Simulation summary

We ran PBE0 on CaRbClBr2 (space group No. 63) and found that its theoretical Eg (direct) is 6.754 eV.
We ran HSE06 hybrid DFT on InCu2Ni2Pd (space group No. 156) (remark: doubtful: it includes the strain energy of another functional's geometry) and found that its ΔEf is -0.08 eV/atom.
When AlB2 (space group P6/mmm) (+2% uniaxial strain along [1-100]) is calculated with MS1, the average volume per atom is 8.8 Å3/atom.
We ran HSE06+D3 on CH4N2Se (space group No. 113) (+1% (001) biaxial strain) and found that its theoretical Eg (direct) is 4.730 eV and its directionally averaged hole effective mass (harmonic mean) is 2.295 m₀.
When B8 baria (-1% (10-10) biaxial strain) is calculated with HSE06 hybrid DFT (remark: doubtful), the electron effective mass m* is 0.55 m₀. Experimentally, unstrained BaO (phase not stated) has an electron mass of 0.86 m_e (500 to 700 K, polaron, Hall mobility).
When Sn3Ge3SeS3Te2 (space group P1) (P1 order with 38% unlike pairs) is calculated with PET-OMAD-S (machine-learned potential), the average volume per atom is 24.5 Å3/atom.
When C2H6N10O2 (space group No. 2) (under an applied pressure of 3 GPa) is calculated with r2SCAN+D3(BJ) (remark: doubtful: two programs disagree under rVV10), the electron effective mass m* is 2.82 m₀.
When Ti3Ni2Pt3Co (space group No. 44) is calculated with HSE06 hybrid DFT (remark: doubtful: it includes the strain energy of another functional's geometry), the ΔEf is -0.06 eV/atom.
When Ga3Co4V (space group No. 63) (under an applied pressure of 2.5 GPa) is calculated with SevenNet-0 (machine-learned potential), the average volume per atom is 11.8 Å3/atom.
We ran LAK on AlGa3NSb3 (space group No. 160) and found that its average volume per atom is 26.2 Å3/atom.
We ran DFT (PBEsol) on hexagonal C40 titanium disilicide (under uniaxial strain of +0.5% in the [1-100] direction) and found that its electronic DOS in a window of about ±0.2 eV centered on the Fermi energy is 0.399 states/eV per atom, its E_strain is 0.368 meV per atom and its tension-positive uniaxial stress is 1.608 GPa.
We ran r2SCAN meta-GGA on ZrSrTeO6 (space group No. 149) (under an applied pressure of 6 GPa) (remark: doubtful) and found that its directionally averaged hole effective mass (harmonic mean) is 5.950 m₀.
When Y4SeO2 (space group R-3m) (+1% biaxial strain in the (11-20) plane, other dimensions held) is calculated with v2-sregTM, the electronic DOS in a window of about ±0.2 eV centered on the Fermi energy is 0.478 states/eV per atom.
When C2H8FN4O4P (space group No. 9) (under uniaxial strain of -0.8% in the [001] direction) is calculated with PET-OMat-S+D3(BJ) (machine-learned potential), the average volume per atom is 9.4 Å3/atom. When unstrained C2H8FN4O4P (Cc) is measured, the volume is 9.40 Å³/atom (120 K, diffraction).
We ran PBEsol+DMFT on LaNiO2 (space group P4/mmm) (+2.4% uniaxial strain along [001], other dimensions held) and found that its theoretical bandgap energy is 0.00 eV.
When Mn3ReHf2 (space group No. 166) is calculated with DFT (PBEsol), the frequency of the lowest Γ-point optical mode (negative values denote imaginary frequencies) is 107.8 1/cm.
When Pt3Co (space group No. 139) is calculated with r2SCAN meta-GGA, the frequency of the lowest Γ-point optical mode (negative values denote imaginary frequencies) is 100.3 1/cm.
We ran HSE06 hybrid DFT on Mg3PbH2 (space group Cmcm) (remark: without LO-TO splitting) and found that its highest phonon wavenumber at q = 0 (without LO–TO splitting) is 1310 1/cm.
We ran mBJ on LaLuO3 (lanthanum lutetium oxide) (space group No. 156) (-0.8% (11-20) biaxial strain) and found that its directionally averaged hole effective mass (harmonic mean) is 1.647 m₀.
When MgLa2SiO6 (space group R-3) (-3.6% biaxial strain in the (0001) plane) is calculated with AM05, the theoretical Eg (direct) is 3.620 eV.
We ran MS0 on Ta2CuLaO7Cl (space group No. 123) and found that its electronic DOS in a window of about ±0.4 eV centered on the Fermi energy is 0.172 states/eV per atom and its largest single-site spin moment (m_max) is 0.000 μ_B. In the lab, Ta2CuLaO7Cl (phase not stated) shows an ordered moment of 0.69 μB (for Cu, neutron diffraction).
When Sn2Si4C5Ge (space group No. 25) is calculated with r2SCAN meta-GGA, the longest Ge–neighbour distance in the first coordination sphere is 2.445 Å.
We ran SevenNet-l3i5+D3(BJ) (machine-learned potential) on Zn4PbGeO8 (space group C2/m) and found that its K0 is 144 GPa.
When ZrTaSe2 (space group No. 194) is calculated with r2SCAN meta-GGA, the ρ is 8.188 g/cm3, the mean nearest-neighbour (NN) spacing is 2.619 Å, the a is 3.376 Å, the unit cell dimension c is 17.67 Å and the avg. NN distance at the Zr site (2 neighbors) is 2.718 Å.